Simulation summary

formula & space group & case & functional & result & experimental value \\
\hline
AlPtZr & P-6m2 & - & r2SCAN & volume per atom 17.9 A^3/atom & - \\
CdCaO2 & R-3m & - & r²SCANh & calculated lowest direct bandgap 3.84 eV; mass density 5.79 g/cm3; energy above the convex hull of competing phases 1 meV/atom & Cd0.5Ca0.5O (alloy, Fm-3m): optical gap = 2.83 eV \\
Co2CaSrO5 & Pmc21 & - & r2SCAN & net magnetic moment μ 0.11 μB/atom & - \\
AlRuO4 & I41md & - & r2SCAN & max. AM spin splitting 0.78 eV; average altermagnetic (AM) splitting of opposite-spin bands 0.180 eV; stabilization energy of the best altermagnetic state over the best non-altermagnetic state 13.8 meV per magnetic atom & - \\
MgLi8Ge & R-3m & spin-restricted & PBE & calculated E_gap 0.00 eV & - \\
Cu4Pt5Sb & P4/m & - & r2SCAN & net magnetic moment μ 0.00 μB/atom & - \\
Na4FeO3 & Cc & - & r2SCAN & highest magnetic moment on any atom 3.16 μ_B; μ_0M_s 0.00 T; energy advantage of parallel spin alignment over the best alternative arrangement -14 meV per magnetic atom & - \\
NeK3Sb & Pm-3m & - & r2SCAN & volume per atom 33.7 A^3/atom & - \\